formula  symmetry  system  theory  remark  result  measured
In2Al4As4BiP  P3m1  at a pressure of 4.5 GPa  DFT-r2SCAN  doubtful: the k-mesh, or the interpolation on it, may be too coarse  c lattice constant 20.26 Å  -
AuAsSSe  Amm2  at a pressure of 1 GPa  DFT-PBEsol  doubtful  c lattice constant 12.14 Å  -
rhombohedral TaBiBa2O6  -  +1.5% biaxial strain parallel to (10-10)  DFT-PBEsol  -  c lattice constant 14.87 Å; volumetric mass density 7.992 g/cm³; average nearest-neighbor distance 2.176 Å; minimum first-shell distance around Ta 1.996 Å; distance from tantalum to the furthest atom in its first coordination sphere 2.005 Å; εzz (z normal to the (10-10) plane) -2.127 %  -
Pb2HfTiO6 (lead hafnium titanium oxide)  P4mm  -0.75% biaxial strain parallel to (100)  DFT-PBE  doubtful  c lattice constant 4.266 Å  -
AgCuAl2 intermetallic  P4mm  uniaxial strain ∥ [100]: +3%  DFT-PBEsol  -  c lattice constant 7.434 Å; volumetric mass density 6.248 g/cm³; average nearest-neighbor distance 2.656 Å; minimum first-shell distance around Ag 2.742 Å; distance from silver to the furthest atom in its first coordination sphere 2.885 Å; mean ε_trans -1.069 %  -
CdSnF6 (cadmium tin fluoride)  R-3  -  DFT-PBE  -  c lattice constant 14.76 Å; volumetric mass density 4.226 g/cm³; average nearest-neighbor distance 2.032 Å; minimum first-shell distance around Cd 2.256 Å; distance from cadmium to the furthest atom in its first coordination sphere 2.256 Å  a = 5.37, c = 14.47 Å (diffraction)
Ni9Sn2Sb (nickel tin antimonide)  I4/mmm  uniaxial strain ∥ [100]: +3%  DFT-PBE  -  c lattice constant 21.19 Å; volumetric mass density 9.357 g/cm³; average nearest-neighbor distance 2.587 Å; minimum first-shell distance around Sn 2.603 Å; distance from tin to the furthest atom in its first coordination sphere 2.727 Å; mean ε_trans -1.067 %  -
TlGaSSe  R3m  -  PBE+D3(BJ)  doubtful  c lattice constant 23.88 Å  -
CsAgO (cesium silver oxide)  I4/mmm  uniaxial strain ∥ [100]: -0.75%  DFT-PBEsol  -  c lattice constant 6.155 Å; volumetric mass density 5.423 g/cm³; average nearest-neighbor distance 2.335 Å; minimum first-shell distance around Cs 2.934 Å; distance from cesium to the furthest atom in its first coordination sphere 3.085 Å; mean ε_trans 0.219 %  unstrained CsAgO (I4/mmm): a = 10.243, c = 6.168 Å (diffraction); unstrained CsAgO (KAgO type, I-4): density = 5.26 g/cm³ (X-ray density)
NaFeN (sodium iron nitride)  P6_3mc  +1% biaxial strain parallel to (10-10)  DFT-PBE  -  c lattice constant 9.971 Å; volumetric mass density 3.929 g/cm³; average nearest-neighbor distance 2.066 Å; minimum first-shell distance around Fe 1.796 Å; distance from iron to the furthest atom in its first coordination sphere 1.802 Å; εzz (z normal to the (10-10) plane) -0.593 %  -
GaAlO3 (gallium aluminum oxide)  R3c  -1.5% biaxial strain parallel to (10-10)  DFT-PBEsol  -  c lattice constant 13.00 Å; volumetric mass density 5.376 g/cm³; average nearest-neighbor distance 1.869 Å; minimum first-shell distance around Al 1.851 Å; distance from aluminum to the furthest atom in its first coordination sphere 1.974 Å; εzz (z normal to the (10-10) plane) 1.094 %  -
K2NiF4-type MoSr2O4  -  -0.8% biaxial strain parallel to (100)  DFT-PBEsol  -  c lattice constant 12.70 Å; volumetric mass density 5.854 g/cm³; average nearest-neighbor distance 2.102 Å; minimum first-shell distance around O 1.922 Å; distance from oxygen to the furthest atom in its first coordination sphere 2.086 Å; εzz (z normal to the (100) plane) 0.442 %  unstrained MoSr2O4 (K2MgF4 type, I4/mmm): a = 3.92, c = 12.84 Å
LaMnZn2 intermetallic  P4/mmm  uniaxial strain ∥ [100]: -2%  DFT-PBEsol  -  c lattice constant 7.176 Å; volumetric mass density 7.378 g/cm³; average nearest-neighbor distance 2.744 Å; minimum first-shell distance around La 3.133 Å; distance from lanthanum to the furthest atom in its first coordination sphere 3.588 Å; mean ε_trans 0.876 %  -
TaTi4C5 (tantalum titanium carbide)  I4/mmm  +0.8% biaxial strain parallel to (100)  DFT-PBE  -  c lattice constant 21.96 Å; volumetric mass density 6.808 g/cm³; average nearest-neighbor distance 2.165 Å; minimum first-shell distance around Ti 2.136 Å; distance from titanium to the furthest atom in its first coordination sphere 2.264 Å; εzz (z normal to the (100) plane) -0.434 %  -
orthorhombic tridymite (SiO2)  C2221  +1.6% uniaxial strain along [100]  DFT-PBE  doubtful  c lattice constant 8.435 Å  SiO2 (C2221): a = 5.034, b = 8.755, c = 8.212 Å (diffraction, on the paper's own axes)
PbCsCl2Br perovskite  P4/mmm  uniaxial strain ∥ [100]: -2%  DFT-PBEsol  -  c lattice constant 5.915 Å; volumetric mass density 4.444 g/cm³; average nearest-neighbor distance 3.043 Å; minimum first-shell distance around Br 2.958 Å; distance from bromine to the furthest atom in its first coordination sphere 2.958 Å; mean ε_trans 0.254 %  -
ScGa3O6 (scandium gallium oxide)  R3  uniaxial strain ∥ [11-20]: +1.5%  DFT-PBE  -  c lattice constant 13.79 Å; volumetric mass density 5.497 g/cm³; average nearest-neighbor distance 1.964 Å; minimum first-shell distance around Ga 1.942 Å; distance from gallium to the furthest atom in its first coordination sphere 2.165 Å  -
copper indium oxide  P4mm  -  DFT-PBE  doubtful  c lattice constant 3.320 Å  -
gallium(III) phosphide  R-3m  +0.5% biaxial strain parallel to (11-20)  DFT-PBEsol  -  c lattice constant 19.16 Å; volumetric mass density 4.110 g/cm³; average nearest-neighbor distance 2.292 Å; minimum first-shell distance around Ga 2.373 Å; distance from gallium to the furthest atom in its first coordination sphere 2.461 Å; εzz (z normal to the (11-20) plane) -0.241 %  unstrained GaP (cubic -43m, F-43m): density = 4130 kg/m³
zinc tin nitride  R3m  +0.75% biaxial strain parallel to (11-20)  DFT-PBE  -  c lattice constant 16.75 Å; volumetric mass density 6.193 g/cm³; average nearest-neighbor distance 2.071 Å; minimum first-shell distance around N 2.042 Å; distance from nitrogen to the furthest atom in its first coordination sphere 2.152 Å; εzz (z normal to the (11-20) plane) -0.496 %  -
caesium germanium chloride  R3m  -  DFT-PBEsol  doubtful  c lattice constant 9.197 Å  -
Fe3SeTe2  P4mm  uniaxial strain ∥ [100]: +1.5%  PBE+D3(BJ)  -  c lattice constant 18.18 Å; volumetric mass density 7.172 g/cm³; average nearest-neighbor distance 2.471 Å; minimum first-shell distance around Te 2.557 Å; distance from tellurium to the furthest atom in its first coordination sphere 2.577 Å; mean ε_trans -0.579 %  -
aluminum diboride  P6/mmm  +1.5% biaxial strain parallel to (10-10)  DFT-PBEsol  -  c lattice constant 3.305 Å; volumetric mass density 3.095 g/cm³; average nearest-neighbor distance 1.950 Å; minimum first-shell distance around B 1.731 Å; distance from boron to the furthest atom in its first coordination sphere 1.749 Å; εzz (z normal to the (10-10) plane) -0.351 %  unstrained AlB2 (C32, P6/mmm): a = 3.005, c = 3.257 Å; unstrained AlB2 (hexagonal, P6/mmm): density = 3.19 g/cm³ (X-ray)
VTaCN  P31m  uniaxial strain ∥ [11-20]: +1.5%  DFT-r2SCAN  -  c lattice constant 5.503 Å; volumetric mass density 10.53 g/cm³; average nearest-neighbor distance 2.141 Å; minimum first-shell distance around V 2.109 Å; distance from vanadium to the furthest atom in its first coordination sphere 2.162 Å; mean ε_trans -0.308 %  -